Computed values

YAuP (space group P-6m2) by HISS (remark: without LO-TO splitting) -> highest Γ-point phonon frequency 315 cm^-1
PbZn4S2Se3 (space group R3m), on the lattice of HgZn4S2Se3 by PBEsol (remark: without LO-TO splitting) -> highest Γ-point phonon frequency 363 cm^-1
YZrNi4Ga2 (space group P-6m2) by MACE-MPA-0 (machine-learned potential) (remark: without LO-TO splitting) -> highest Γ-point phonon frequency 232 cm^-1
Sr4In6O12Te (space group I-43m) by r2SCAN (remark: without LO-TO splitting) -> highest Γ-point phonon frequency 675 cm^-1
NiAs-type SnCu by optB88-vdW (remark: without LO-TO splitting) -> highest Γ-point phonon frequency 199 cm^-1
VPt (space group P4/mmm), +3% biaxial strain in the (100) plane by LDA (remark: without LO-TO splitting) -> highest Γ-point phonon frequency 192 cm^-1
SrCaI4 (space group P2/m), biaxial ε∥ = -2%, (100) plane by rev-vdW-DF2 (remark: without LO-TO splitting) -> highest Γ-point phonon frequency 197 cm^-1
VO2 (space group Fm-3m) by LDA (remark: without LO-TO splitting) -> highest Γ-point phonon frequency 589 cm^-1 [lab value: VO2 (low-temperature phase, P21/c): highest zone-centre phonon 710 cm⁻¹ (infrared-active, E perpendicular to a_m, infrared spectroscopy)]
MgAs2O6 (space group C2/m) by r2SCAN (remark: without LO-TO splitting) -> highest Γ-point phonon frequency 969 cm^-1
LiSr2CuAs2 (space group P-6m2) by PBEsol (remark: without LO-TO splitting) -> highest Γ-point phonon frequency 439 cm^-1
Ru2Co2Ni (space group P2/m), biaxial ε∥ = -3%, (001) plane by PBEsol (remark: without LO-TO splitting) -> highest Γ-point phonon frequency 287 cm^-1
TaB (space group Cmcm), +0.8% biaxial strain in the (001) plane by HSEsol (remark: without LO-TO splitting) -> highest Γ-point phonon frequency 634 cm^-1
AlB3N3As (space group Cm) by PET-OMat-S (machine-learned potential) (remark: without LO-TO splitting) -> highest Γ-point phonon frequency 1360 cm^-1
Sr2TaO4 (space group I4/mmm), at a pressure of 2 GPa by HSE06 (remark: without LO-TO splitting) -> highest Γ-point phonon frequency 646 cm^-1
HfTe2 (space group P-3m1), at a pressure of 1 GPa by optB88-vdW (remark: without LO-TO splitting) -> highest Γ-point phonon frequency 182 cm^-1
ZnGa2Te4 (space group P-42m) by AM05 (remark: without LO-TO splitting) -> highest Γ-point phonon frequency 224 cm^-1
HgSc2Se2Te2 (space group C2), biaxial ε∥ = +1.5%, (001) plane by PBEsol (remark: without LO-TO splitting) -> highest Γ-point phonon frequency 275 cm^-1
Pb2CaAsBr2Cl (space group P4/mmm) by PBEsol (remark: without LO-TO splitting) -> highest Γ-point phonon frequency 159 cm^-1
GaAl3As2Bi2 (space group P3m1), at the lattice parameters of GaAl3As2Sb2 by PET-MAD-S 1.6 (machine-learned potential) (remark: without LO-TO splitting) -> highest Γ-point phonon frequency 373 cm^-1
delafossite ScCuO2 (space group R-3m), biaxial ε∥ = +1.5%, (11-20) plane by PBEsol+U (remark: without LO-TO splitting) -> highest Γ-point phonon frequency 659 cm^-1
Sn7Ge (space group Cm) by PET-OMat-S (machine-learned potential) (remark: without LO-TO splitting) -> highest Γ-point phonon frequency 197 cm^-1
HgZn4SSe4 (space group R3m), biaxial ε∥ = -1%, (10-10) plane by r2SCAN (remark: without LO-TO splitting) -> highest Γ-point phonon frequency 323 cm^-1
MgNb2Rh3 (space group P4/mmm) by r2SCAN (remark: without LO-TO splitting) -> highest Γ-point phonon frequency 296 cm^-1
W3Ti (space group Pm-3n) by PBEsol (remark: without LO-TO splitting) -> highest Γ-point phonon frequency 289 cm^-1
BaLiIn3 (space group I-4m2) by r2SCAN (remark: without LO-TO splitting) -> highest Γ-point phonon frequency 277 cm^-1
MgRhZn (space group Amm2), biaxial ε∥ = +2%, (100) plane by PBEsol (remark: without LO-TO splitting) -> highest Γ-point phonon frequency 332 cm^-1
YAg3P (space group P4mm) by PET-OMat-S (machine-learned potential) (remark: without LO-TO splitting) -> highest Γ-point phonon frequency 253 cm^-1
Ru2Ni (space group I4/mmm) by PBEsol (remark: without LO-TO splitting) -> highest Γ-point phonon frequency 256 cm^-1
SrC2 (space group P4_2/mnm) by vdW-DF-cx (remark: without LO-TO splitting) -> highest Γ-point phonon frequency 1870 cm^-1 [lab value: SrC2 (I4/mmm): highest zone-centre phonon 1847 cm⁻¹ (powder, Raman)]
BaGa2Sb (space group P4mm) by HISS (remark: without LO-TO splitting) -> highest Γ-point phonon frequency 172 cm^-1
NS2O (space group P-1), at a pressure of 4 GPa by r²SCAN+D3(BJ) (remark: without LO-TO splitting) -> highest Γ-point phonon frequency 1192 cm^-1
Pb3Ga2O6 (space group I4/mmm) by PBEsol (remark: without LO-TO splitting) -> highest Γ-point phonon frequency 567 cm^-1